{"compound": "orthorhombic Zr2BAs", "space_group": "Cmcm, #63", "method": "PET-OMAD-S (machine-learned potential)", "V/N [Å³/atom]": 16}
{"compound": "orthorhombic WNb", "space_group": "Cmme, #67", "method": "r2SCAN meta-GGA", "enthalpy of formation [eV/atom]": 0.0}
{"compound": "trigonal Zr2Sn2S5Se3", "space_group": "P3m1, #156", "system": "under 2 GPa", "method": "DFT-LDA", "computed band gap [eV]": 0.4}
{"compound": "V7Mo2", "space_group": "C2/m", "system": "+0.75% biaxial strain in the (100) plane", "method": "r2SCAN meta-GGA", "V/N [Å³/atom]": 14}
{"compound": "Co2Cu2Ni", "space_group": "P-1", "system": "P-1 order with 61% unlike pairs", "method": "DFT (PBEsol)", "enthalpy of formation [eV/atom]": 0.1}
{"compound": "monoclinic K2HgSe2", "space_group": "C2/m, #12", "method": "PET-OMat-S (machine-learned potential)", "lowest optical phonon frequency at Γ (imaginary shown as negative) [cm-1]": 17.09}
{"compound": "tetragonal MgTe", "space_group": "P4_2/mnm, #136", "system": "uniaxial strain ∥ [100]: -1%", "method": "r2SCAN meta-GGA", "absorption edge at α = 10 μm⁻¹ [eV]": 3.890, "reflectance R at λ = 589 nm [%]": 16.87, "RI at 589 nm": 2.394, "optical extinction coefficient at a wavelength of 589 nm": 0.000, "RI at 193 nm": 1.781, "optical extinction coefficient at a wavelength of 193 nm": 2.232}
{"compound": "trigonal Cd2Be4Se3Te3", "space_group": "P3m1, #156", "system": "+2.4% (0001) biaxial strain", "method": "r2SCAN meta-GGA", "V/N [Å³/atom]": 25}
{"compound": "hexagonal Ba4Au4AsPBi2", "space_group": "P-6m2, #187", "method": "DFT (PBEsol)", "enthalpy of formation [eV/atom]": -0.8}
{"compound": "MgSnO2", "space_group": "Imma", "system": "on the lattice of CdSnO2", "method": "HSE06+D3", "computed direct gap Eg,dir [eV]": 2.739}
{"compound": "tetragonal AgAl2Se4", "space_group": "P-42m, #111", "method": "r²SCAN+D4", "N(E) within ~0.2 eV of EF [states/eV per atom]": 0.509}
{"compound": "Sr2AuP", "space_group": "R3m", "method": "HSE06 hybrid DFT", "enthalpy of formation [eV/atom]": -0.9}
{"compound": "rhombohedral AuTaBr6", "space_group": "R-3, #148", "method": "DFT (PBEsol)", "V/N [Å³/atom]": 27}
{"compound": "YAl2Hf3C5N", "space_group": "P1", "method": "PET-OMAD-S (machine-learned potential)", "remark": "without LO-TO splitting", "highest Γ-point phonon frequency [cm-1]": 702}
{"compound": "tetragonal HgCd2S2Se", "space_group": "I4mm, #107", "method": "vdW-DF3-opt2", "computed band gap [eV]": 0.0}
{"compound": "BaCa2InO4F", "space_group": "I4/mcm", "method": "DFT (PBEsol)", "remark": "doubtful", "hole conductivity effective mass (directional harmonic mean) [m₀]": 3.350}
{"compound": "hexagonal Zr3Ti3GaBi2", "space_group": "P-62m, #189", "system": "+0.8% (0001) biaxial strain", "method": "LAK", "N(E) within ~0.2 eV of EF [states/eV per atom]": 0.273}
{"compound": "Y3Rh2PtIn3", "space_group": "P-62m", "method": "r2SCAN meta-GGA", "remark": "doubtful", "N(E) within ~0.2 eV of EF [states/eV per atom]": 0.582}
{"compound": "orthorhombic Pd4CdAg2", "space_group": "Immm, #71", "method": "DFT (PBEsol)", "enthalpy of formation [eV/atom]": -0.1}
{"compound": "trigonal HfNbS3Te", "space_group": "P3m1, #156", "method": "rev-vdW-DF2", "remark": "doubtful", "N(E) within ~0.2 eV of EF [states/eV per atom]": 0.586}
{"compound": "tetragonal Cs2VCl5Br", "space_group": "I4mm, #107", "method": "DFT (PBEsol)", "enthalpy of formation [eV/atom]": -1.6}
{"compound": "monoclinic Ca2Nb2O7", "space_group": "C2/m, #12", "method": "vdW-DF-C09", "remark": "doubtful: it includes the strain energy of another functional's geometry", "enthalpy of formation [eV/atom]": -3.2, "expt.": "Ca2Nb2O7 (P21): formation enthalpy = -3346 kJ/mol (298.15 K)"}
{"compound": "PtZn2Ga", "space_group": "P63/mmc", "method": "PET-OMat-S (machine-learned potential)", "V/N [Å³/atom]": 16}
{"compound": "triclinic SrC2", "space_group": "P-1, #2", "system": "same cell size and shape as CaC2", "method": "PET-OMAD-S (machine-learned potential)", "lowest optical phonon frequency at Γ (imaginary shown as negative) [cm-1]": 258.4}